First-principles data

1. Na<sub>6</sub>PSbTe<sub>8</sub> [Amm2]: PET-OMat-S (machine-learned potential) min. optical phonon freq. at Γ (imag. as negative) 14.45 cm-1
2. Ba2ZrTiO6 [P4/mmm]: PBE lattice constant a 4.153 Å, cell length c 8.235 Å, crystallographic density D<sub>x</sub> 5.960 g/cm^3, average nearest-neighbor distance 2.200 Å, shortest bond length from Ba to its first coordination sphere 2.863 Å, maximum distance from Ba to its first-shell neighbors 2.986 Å
3. BiNbS2Se2, sheet: HSE06@PBE (remark: doubtful: the step to a band edge, which was taken from another method's bands, may not hold here) E<sub>vac</sub> − E<sub>CBM</sub> 4.8 eV
4. AlAsInSb [R3m]: PBE min. optical phonon freq. at Γ (imag. as negative) 45.68 cm-1
5. CN<sub>2</sub>NbW<sub>2</sub> [P-6m2], biaxially strained by -1.6% in the (0001) plane: PBE+SOC N(E) within ~0.2 eV of E<sub>F</sub> 0.275 states/eV per atom
6. AlAs<sub>2</sub>In<sub>3</sub>Sb<sub>2</sub> [C2], (100)-plane biaxial strain: +1.6%, cell clamped out of plane: rev-vdW-DF2 calculated band gap 0.0 eV
7. Al2SeS [P-6m2]: PBE+D3(BJ) volume 23 Å^3/atom
8. Al<sub>2</sub>LuO<sub>6</sub>Y [P-3m1]: PBE formation energy per atom -3.3 eV/atom
9. NiCu9Al2 [P-3m1], at 2.5 GPa: LDA (VWN) N(E) within ~0.4 eV of E<sub>F</sub> 0.367 states/eV per atom
10. CrMoN<sub>2</sub> [P-3m1]: PBE crystallographic density D<sub>x</sub> 7.959 g/cm^3, average nearest-neighbor distance 2.084 Å, lattice constant a 5.590 Å, cell length c 5.427 Å, Cr-site bond length averaged over the 6 nearest neighbours 2.088 Å
11. zinc-blende AlAs [F-43m]: revPBE+SOC calculated smallest direct gap 1.993 eV [measured: smallest direct gap = 3.02 eV (zincblende, 300 K)]
12. CdS<sub>2</sub>Zn [R3m]: PBE volume 23 Å^3/atom
13. Se<sub>3</sub>TeZn<sub>4</sub> [Pmm2]: PET-MAD-S 1.6 (machine-learned potential) G<sub>VRH</sub> 28.37 GPa, E<sub>VRH</sub> 72.83 GPa, polycrystalline Poisson's ratio ν (Hill average) 0.284, v<sub>L</sub> (polycrystal) 4.174 km/s, polycrystalline shear wave velocity 2.294 km/s, Debye temperature from elastic constants 263.5 K
14. MoN<sub>2</sub>W [P3m1], biaxially strained by +1% in the (0001) plane: rSCAN N(E) within ~0.4 eV of E<sub>F</sub> 0.374 states/eV per atom
15. AuInPd<sub>2</sub> [Fm-3m]: PBE formation energy per atom -0.4 eV/atom
16. boron nitride [Fmm2]: LDA (remark: without LO-TO splitting) highest Γ-point phonon frequency 1380 cm-1 [measured: BN (hexagonal, AA' stacking, P63/mmc): highest zone-centre phonon = 1366 cm⁻¹ (Raman spectroscopy)]
17. antifluorite magnesium plumbide, uniaxial [001] strain of +3%, laterally clamped: PET-OMat-S (machine-learned potential) (remark: without LO-TO splitting) highest Γ-point phonon frequency 188 cm-1
18. LaBi2FeO6 [R3], at 20 GPa: CHGNet 0.3.0 (machine-learned potential) volume 13 Å^3/atom
19. O<sub>6</sub>PbSr<sub>2</sub>Zr [Fm-3m], under 5 GPa: r²SCAN calculated smallest direct gap 3.589 eV
20. Ni2VSi [Pmm2]: PBE volume 12 Å^3/atom
21. Ru<sub>3</sub>TaTi<sub>2</sub> [P4/mmm]: PBE (remark: doubtful) N(E) within ~0.2 eV of E<sub>F</sub> 0.577 states/eV per atom
22. Ag<sub>12</sub>SbSn<sub>3</sub> [Pmm2], -1.5% axial strain in the [100] direction: PBEsol volume 18 Å^3/atom
23. MoS<sub>3</sub>Se<sub>3</sub>W<sub>2</sub>, isolated sheet, uniaxially strained in-plane by +2.4%, normal to a shortest lattice vector: PBE (remark: doubtful) IP 5.3 eV
24. CSi3O8 [C2/m]: MACE-MPA-0 (machine-learned potential) volume 8 Å^3/atom
25. Mo<sub>3</sub>S<sub>6</sub>Se<sub>2</sub>W [Pm], -1% axial strain in the [010] direction: GFN1-xTB (tight binding) (remark: doubtful: it relaxed to a cell whose proportions differ from the given one's by over 8%) electron effective mass m* 0.93 m0
26. Ge2SSe, sheet, +1.5% biaxial strain in its plane: PBEsol average nearest-neighbor distance 2.439 Å, thickness between the outermost atoms 2.480 Å, shortest bond length from Ge to its first coordination sphere 2.367 Å, maximum distance from Ge to its first-shell neighbors 2.652 Å
27. NbSi<sub>8</sub>TaW<sub>2</sub> [Cmm2], Cmm2 chemical order, 50% hetero-pairs: LAK N(E) within ~0.4 eV of E<sub>F</sub> 0.219 states/eV per atom
28. BiLaO<sub>6</sub>Ti<sub>2</sub> [P4/mmm], under 12 GPa: PBE N(E) within ~0.2 eV of E<sub>F</sub> 0.543 states/eV per atom
29. GeMg<sub>4</sub>O<sub>8</sub>Si [C2/m], in the Mg<sub>4</sub>SnSiO<sub>8</sub> lattice: PBE average nearest-neighbor distance 1.913 Å, Ge-site bond length averaged over the 6 nearest neighbours 1.982 Å
30. La2FeAlO6 [P4/mmm], at 10 GPa: BLYP N(E) within ~0.2 eV of E<sub>F</sub> 0.245 states/eV per atom, near-E<sub>F</sub> spin polarization -58.82 %
31. MgO<sub>2</sub>Zn [P3m1], +1.2% axial strain in the [0001] direction: LDA total energy per atom referenced to zero strain 0.586 meV/atom, tension-positive uniaxial stress 1.487 GPa
32. Ni3Ag3Sn2 [Pmm2], +1% biaxial strain in the (010) plane: PBEsol N(E) within ~0.2 eV of E<sub>F</sub> 0.612 states/eV per atom, total energy per atom referenced to zero strain 1.508 meV/atom, ⟨σ<sub>∥</sub>⟩ (tension positive) 1.618 GPa